rVV10 gives Ca4AgAs (P2/m) a formation energy from the elements of -0.48 eV per atom.

PET-OMat-S (machine-learned potential) gives InGa4AsSb4 (R3m) an elastic stiffness coefficient c44 of 23.65 GPa, a polycrystalline Poisson's ratio ν (Hill average) of 0.254, a H_V (empirical estimate) of 3.885 GPa, a longitudinal acoustic velocity (polycrystalline average) of 3.845 km/s, an isotropic aggregate V_S of 2.207 km/s and an elastic Debye temperature θ_D of 234.8 K.

r2SCAN gives Al5NP3As (R3m) (on the lattice of Ga5NP3As) a mean nearest-neighbour distance of 2.237 Å and an Al-site bond distance averaged over the first neighbor shell of 2.299 Å.

HISS+SOC predicts that CdZn3Se3Te (Pmm2) has a wavenumber of the lowest-lying optical phonon at the Brillouin zone centre (negative if imaginary) of 49.61 cm^-1.

r2SCAN+SOC gives Ge5C3 (Cm) a density of states N(E) averaged over approximately E_F ± 0.2 eV of 0.100 states/eV per atom.

M08-SO predicts that Cu2CdSiSe4 (Pmn21) (+3% uniaxial strain along [010]) has a calculated min. direct gap of 3.689 eV.

r2SCAN gives Ru2Al3 (I4/mmm) an a of 3.078 Å, a c-axis length of 14.27 Å, a calculated density of 6.954 g cm⁻³, a mean nearest-neighbour distance of 2.540 Å, a shortest Ru–X distance (X in the first shell) of 2.512 Å and a longest Ru bond length in the first coordination shell of 3.078 Å.

optPBE-vdW gives CaSn2 (P-3m1) a shear modulus (VRH average) of 17.02 GPa, a polycrystalline Young's modulus (Hill) of 44.14 GPa, an elastic stiffness coefficient c11 of 68.80 GPa, an elastic stiffness coefficient c12 of 30.06 GPa, an elastic stiffness coefficient c13 of 24.07 GPa and an elastic stiffness coefficient c33 of 42.85 GPa.

HSE06 gives Ca2PtNiN (P4/mmm) a V/N of 17.5 Å3/atom.

MS-B86bl gives Sc2SbSe (P4/mmm) (on the lattice of In2SbSe) a density of states N(E) averaged over approximately E_F ± 0.2 eV of 0.560 states/eV per atom and a mean carrier speed at the Fermi energy of 4.682 10⁵ m/s.

HSE06 gives Ti2Cd (C2/m) a maximum zone-centre phonon frequency ω_max of the modelled cell of 321.5 cm^-1.

HSE06+BSE predicts that tetragonal caesium azide has a binding energy E_b of the lowest-energy direct exciton of 3.048 eV and an E_X (lowest bright state) of 4.635 eV.

PET-OMAD-S (machine-learned potential) predicts that CsLaSe2 (R-3m) has a V/N of 35.0 Å3/atom.

SCAN gives yttrium selenide fluoride (P63/mmc) a calculated min. direct gap of 2.233 eV.

PBEsol predicts that alpha-titanium has a density of states N(E) averaged over approximately E_F ± 0.2 eV of 1.138 states/eV per atom, a mean carrier speed at the Fermi energy of 2.535 10⁵ m/s, a shear modulus (VRH average) of 44.56 GPa, a polycrystalline Young's modulus (Hill) of 118.8 GPa, an elastic stiffness coefficient c11 of 177.8 GPa and an elastic stiffness coefficient c12 of 92.34 GPa. As measured, it has a shear modulus of 44.8 GPa (polycrystal, annealed), a Young's modulus of 116 GPa (ultrasonic pulse-echo), a C11 of 162.4 GPa (hcp, single crystal, 298 K) and a C12 of 92 GPa (hcp).

PBEsol gives La4Sc4SeS (C2/m) a V/N of 26.3 Å3/atom.